{"compound": "SiSSe", "space_group": "P21/c", "system": "-1% uniaxial strain along [001]", "method": "r2SCAN+D3(BJ)", "atomic volume [Å³ per atom]": 25}
{"compound": "Co1 Cu2 Ta1", "space_group": "Pmmn, No. 59", "method": "SevenNet-l3i5 (machine-learned potential)", "G_VRH [GPa]": 29.64, "modulus of elasticity (Hill average) [GPa]": 83.97, "Hill-averaged Poisson ratio": 0.416, "polycrystalline P-wave velocity [km/s]": 4.171, "shear sound speed (polycrystalline) [km/s]": 1.578, "Debye temperature from elastic constants [K]": 227.9}
{"compound": "Cu1 Ir1 Mg2 O6", "space_group": "R3, No. 146", "method": "PET-OMat-S (machine-learned potential)", "G_VRH [GPa]": 52.65, "modulus of elasticity (Hill average) [GPa]": 140.4, "elastic constant C11 [GPa]": 234.6, "elastic constant C12 [GPa]": 114.1, "elastic constant C13 [GPa]": 93.77, "elastic constant C33 [GPa]": 199.2}
{"compound": "Co1 Mo1 O6 Y2", "space_group": "R-3, No. 148", "method": "PET-OMat-S (machine-learned potential)", "remark": "not the ground state; doubtful: it relaxed to a cell whose proportions differ from the given one's by over 8%; without LO-TO splitting", "ω_max(Γ) [cm⁻¹]": 640}
{"compound": "In2 P1 Sb1", "space_group": "P3m1, No. 156", "method": "GGA-PBEsol", "elastic constant C44 [GPa]": 19.36, "Hill-averaged Poisson ratio": 0.306, "Vickers hardness (empirical model) [GPa]": 3.449, "polycrystalline P-wave velocity [km/s]": 3.917, "shear sound speed (polycrystalline) [km/s]": 2.071, "Debye temperature from elastic constants [K]": 222.3}
{"compound": "Ge1 Ir3 La4", "space_group": "Pmm2, No. 25", "system": "external pressure of 4.5 GPa", "method": "r²SCAN", "average DOS within approximately ±0.2 eV of the Fermi level [states/eV per atom]": 0.511}
{"compound": "Co1 Cr1 F6 Rb1", "space_group": "P312, No. 149", "method": "GGA-PBEsol", "heat of formation [eV per atom]": -2.4}
{"compound": "Sn3S2Te4", "space_group": "P3m1", "system": "on the lattice of Zr3S2Te4", "method": "r2SCAN+D3(BJ)", "average DOS within approximately ±0.2 eV of the Fermi level [states/eV per atom]": 0.284}
{"compound": "CsIn4I5", "space_group": "R-3m", "method": "GGA-PBEsol", "atomic volume [Å³ per atom]": 42}
{"compound": "In2AlBP4", "space_group": "Amm2", "method": "PBEsol+D3(BJ)", "calculated smallest direct gap [eV]": 0.297}
{"compound": "Ni3Cu5", "space_group": "P4mm", "system": "+2% uniaxial strain along [110]", "method": "r²SCAN", "unit-cell parameter a [Å]": 3.566, "c-axis lattice parameter [Å]": 6.984, "crystallographic density Dx [g cm⁻³]": 9.236, "mean nearest-neighbour distance [Å]": 2.475, "minimum distance from Ni to its nearest neighbors [Å]": 2.453, "d_max from Ni to its first coordination shell [Å]": 2.544}
{"compound": "Br6 In2 Zr1", "space_group": "P-31m, No. 162", "system": "external pressure of 3 GPa", "method": "HSE", "calculated smallest direct gap [eV]": 1.583}
{"compound": "Nb2 Ru3 Y1", "space_group": "P4/mmm, No. 123", "method": "MACE-MPA-0 (machine-learned potential)", "B0 [GPa]": 156}
{"compound": "Ga2AlBP3Sb", "space_group": "P3m1", "system": "-0.75% biaxial strain in the (0001) plane", "method": "r2SCAN-L", "average DOS within approximately ±0.2 eV of the Fermi level [states/eV per atom]": 0.141}
{"compound": "rock-salt HgSe", "space_group": "Fm-3m", "system": "at 3 GPa", "method": "r²SCAN", "unit-cell parameter a [Å]": 5.672, "crystallographic density Dx [g cm⁻³]": 10.17, "mean nearest-neighbour distance [Å]": 2.836, "minimum distance from Se to its nearest neighbors [Å]": 2.836, "d_max from Se to its first coordination shell [Å]": 2.836, "(V − V0)/V0 [%]": -3.989, "measured": "HgSe (tiemannite, F-43m) at ambient pressure: density 8.266 g/cm³"}
{"compound": "Al", "method": "PET-MAD-S 1.6 (machine-learned potential)", "Debye temperature from elastic constants [K]": 442.5, "measured": "Debye temperature 428 K (referred to 0 K)"}
{"compound": "Li1 Mn1 N1", "space_group": "Pmn2_1, No. 31", "system": "cell parameters taken from LiFeN", "method": "GGA-PBEsol", "average DOS within approximately ±0.2 eV of the Fermi level [states/eV per atom]": 0.351, "spin polarization P close to the Fermi level [%]": -33.12, "maximum spin magnetic moment on a single atom [μB]": 0.907}
{"compound": "Au1 In1 Ni1", "space_group": "Imma, No. 74", "system": "ε = +1.6% along [010], all other strain components zero", "method": "r²SCAN", "mean nearest-neighbour distance [Å]": 2.646, "minimum distance from Au to its nearest neighbors [Å]": 2.646, "d_max from Au to its first coordination shell [Å]": 3.376}
{"compound": "full-Heusler ZrCo2Ga", "space_group": "Fm-3m, No. 225", "system": "-2% equibiaxial strain in (001)", "method": "r²SCAN", "average DOS within approximately ±0.2 eV of the Fermi level [states/eV per atom]": 0.364, "average electron speed at the Fermi level [10⁵ m/s]": 3.659, "spin polarization P close to the Fermi level [%]": 83.22, "maximum spin magnetic moment on a single atom [μB]": 0.780, "total energy per atom referenced to zero strain [meV per atom]": 9.010, "average in-plane stress (tensile positive) [GPa]": -5.303}
{"compound": "HfMgTi2P2", "space_group": "I4mm", "method": "r²SCAN", "atomic volume [Å³ per atom]": 16}
{"compound": "Al4 As4 Ga1 Sb1", "space_group": "Imm2, No. 44", "system": "+1.5% equibiaxial strain in (001)", "method": "HSE", "unit-cell parameter a [Å]": 4.145, "b-axis length [Å]": 4.145, "c-axis lattice parameter [Å]": 28.38, "crystallographic density Dx [g cm⁻³]": 4.080, "mean nearest-neighbour distance [Å]": 2.499, "minimum distance from As to its nearest neighbors [Å]": 2.483}
{"compound": "Bi1 Sb1 Se2 Te1", "space_group": "P3m1, No. 156", "system": "cell parameters taken from InSbSe2Te", "method": "HSE06+D3(BJ)", "calculated energy band gap [eV]": 0.5, "measured": "unstrained Bi1 Sb1 Se2 Te1 (tetradymite solid solution, R-3m): band gap 0.3 eV (77 K, scanning tunneling spectroscopy)"}
{"compound": "As1 Ga1 H1 Na1", "space_group": "P6_3mc, No. 186", "system": "cell parameters taken from NaGaPH", "method": "r²SCAN", "median optical excitation energy [eV]": 4.844}
{"compound": "body-centered cubic Zr", "method": "r²SCAN", "average DOS within approximately ±0.2 eV of the Fermi level [states/eV per atom]": 1.790, "average electron speed at the Fermi level [10⁵ m/s]": 4.163}
{"compound": "Ba1 Bi2", "space_group": "C2/m, No. 12", "method": "r²SCAN", "E − E(P21/m) [meV per atom]": 79.69}
{"compound": "Bi3 S4", "space_group": "R-3m, No. 166", "system": "+0.8% equibiaxial strain in (0001)", "method": "HSE06+D3(BJ)", "atomic volume [Å³ per atom]": 25}
{"compound": "Ni2Co3In3", "space_group": "P-62m", "method": "r²SCAN", "atomic volume [Å³ per atom]": 15}
{"compound": "Ag2 Ge1 Hg1 S2 Te2", "space_group": "Aem2, No. 39", "method": "r²SCAN", "electron effective mass m* [m_e]": 0.07}
{"compound": "C10H12As2O4", "space_group": "P-1", "method": "DSH", "calculated energy band gap [eV]": 6.7}
{"compound": "Co4 Ge1 Mn2 Si1", "space_group": "P4/mmm, No. 123", "system": "-1% equibiaxial strain in (001)", "method": "r²SCAN", "average DOS within approximately ±0.2 eV of the Fermi level [states/eV per atom]": 0.285, "spin polarization P close to the Fermi level [%]": 93.38, "maximum spin magnetic moment on a single atom [μB]": 3.283, "total energy per atom referenced to zero strain [meV per atom]": 2.115, "average in-plane stress (tensile positive) [GPa]": -3.160}
{"compound": "Cu1 Nb5", "space_group": "P4/mmm, No. 123", "method": "SevenNet-l3i5 (machine-learned potential)", "minimum optical phonon frequency ω_min at the Γ point (imaginary modes negative) [cm⁻¹]": 70.47}
{"compound": "Al2 In1", "space_group": "P-3m1, No. 164", "method": "WC", "average DOS within approximately ±0.2 eV of the Fermi level [states/eV per atom]": 0.426, "average electron speed at the Fermi level [10⁵ m/s]": 12.98, "G_VRH [GPa]": 6.85, "modulus of elasticity (Hill average) [GPa]": 19.78, "elastic constant C11 [GPa]": 84.45, "elastic constant C12 [GPa]": 58.22}